PBE predicts that the high-k/metal gate stack of TiN, 1.8 nm HfO₂ and 0.7 nm interfacial SiO₂ with 3 Zr at the cap plane, 3 atom(s) missing from the O plane and 4 missing from the contact plane has a work of separation of 7.85 J/m². PBE gives LuAsTe in Cmcm a formation energy of -1.00 eV per atom. r2SCAN gives SnPt₄PdP(112) in P4/mmm, no. 123 a surface energy of 1.17 J/m². r2SCAN+rVV10 predicts that ordered Ba₀.₂Ca₀.₈Te in I4/mmm, no. 139 has a density of 4.50 g/cm³ and a cohesive energy of 4.27 eV/atom. PBEsol gives a 4-µm-thick 3C-AlGaN₂ drift layer with a doping concentration of 1 × 10¹⁶ cm⁻³ an energy above the binaries of 16.0 meV per atom. r2SCAN+rVV10 predicts that AcKSiSe₄ in P2₁, no. 4 has a density of 4.89 g/cm³, an energy above competing phases of -45 meV/atom and a cohesive energy of 4.43 eV/atom. r2SCAN+rVV10 predicts that the (0001) surface of LiBC in P63/mmc has a work function of 1.92 eV. r2SCAN gives PtLi₂ in P6/mmm, no. 191 a formation energy of -0.56 eV per atom. r2SCAN+rVV10 predicts that ThP₂ in P2₁/m, no. 11 has a formation energy of -1.26 eV per atom. HSE06 multiphonon capture (equal parabolas, linear coupling) plus radiative capture predicts that the Ca point defect in the Al₉Ga₂₇N₃₆ host has a log10 of the hole capture coefficient of -6.08 cm³/s. r2SCAN+rVV10 predicts that PtLi₂Cl₆(0001) in P3̄1m, no. 162 has a semilocal electron affinity of 5.46 eV and a semilocal ionisation energy of 7.82 eV. PBE gives Ni₃Nb in Pmmn, no. 59 a magnetic moment of 0.00 μB per atom. r2SCAN predicts that ZrCuAu in I4mm has a volume of 17.1 Å³ per atom. r2SCAN gives GdPt2 in Fd-3m (remark: the magnetic order is undecided) a largest atomic moment of 7.11 μB, a magnetisation of 1.47 T, a size of the spin polarisation at Fermi level of 15 % and a lead of parallel spins over the best other order of 1 meV per magnetic atom. Measurements on it find a net moment of 2.33 μB/atom (roughly, by magnetic measurements). r2SCAN gives ZnLi₂GeS₄ in Pc, no. 7 a magnetic moment of 0.00 μB per atom. r2SCAN predicts that Mo₂AcRbO₈ in C2/m, no. 12 has a density of 4.93 g/cm³, an energy above competing phases of 54 meV/atom and a cohesive energy of 5.77 eV/atom. r2SCAN+rVV10 gives RuVSb in I4mm, no. 107 a volume of 18.8 Å³ per atom. r2SCANh predicts that Ba₅Nb₂O₁₁ in Cm, no. 8 has a magnetic moment of 0.00 μB per atom. r2SCAN predicts that LiYS2 in R-3m has a magnetic moment of 0.00 μB per atom. VASP (PBEsol) predicts that magnesium-doped Cu₂O with a dopant concentration of 10^19.6 cm⁻³, annealed at 500 °C after growth at 650 °C, an anion share of 0.5 and a hydrogen partial pressure of 10^0 bar (remark: hydrogen from H2 or its compound with the anion, whichever gives it the lower chemical potential) has a log10 of the holes per cm³ of 20.23. r2SCAN gives AlPd₂Ba₂ in Fdd2, no. 43 a formation energy of -0.61 eV per atom. r2SCAN+rVV10 gives rock salt ThAs a formation energy of -1.60 eV per atom. Our DFT code (r2SCAN) predicts that GaAs grown at 900 °C (anion share 0.7) with Zn at a doping level of 10^19.7 cm⁻³ has a log10 of the holes per cm³ of 19.70 and a supersaturation of -0.615 eV. Our DFT code (r2SCAN) gives CuGaSe2, doped with 10^16 cm⁻³ Zn and 10^20.7 cm⁻³ Ag, grown at 950 °C with anion share 1 and copper share 1 and 10^−2 bar of hydrogen, annealed at 400 °C an acceptor level of 0.0408 eV. PBE gives InNi₂La₂(111) in Cmmm, no. 65 (no spin) a work function of 3.14 eV. r2SCAN+rVV10 predicts that TcBiPbO₇ in P3̄, no. 147 has a formation energy of -1.31 eV per atom. r2SCAN predicts that DyNiSi in Pnma has a formation energy of -0.85 eV per atom. r2SCAN predicts that a hydrogen interstitial in C15b Ni₄MgCa has a binding energy of one added H atom of 0.31 eV, a volume that one added H atom takes up of 5.3 Å³ and a change of the cell's net moment with one H atom added of -0.65 μB. HSE06 defect energies with mass action gives WS₂ grown at 900 °C with anion share 0.7, incorporating 5% MoS₂ and 10^20.25 niobium atoms per cm³ a log10 of the holes per cm³ of 19.49 and a supersaturation of -0.233 eV. Our DFT code (r2SCAN) predicts that GaSe:Zn,Te ([Zn] = 10^17.9 cm⁻³, [Te] = 10^20.7 cm⁻³) grown at 900 °C with anion share 0.8 has a log10 of the holes per cm³ of 17.22 and a supersaturation of -0.159 eV. HSE06 gives LaNBr in C2/m a computed band gap of 1.28 eV. r2SCAN+rVV10 gives V₂U₂O₁₁ in C2/m, no. 12 a computed band gap of 1.25 eV.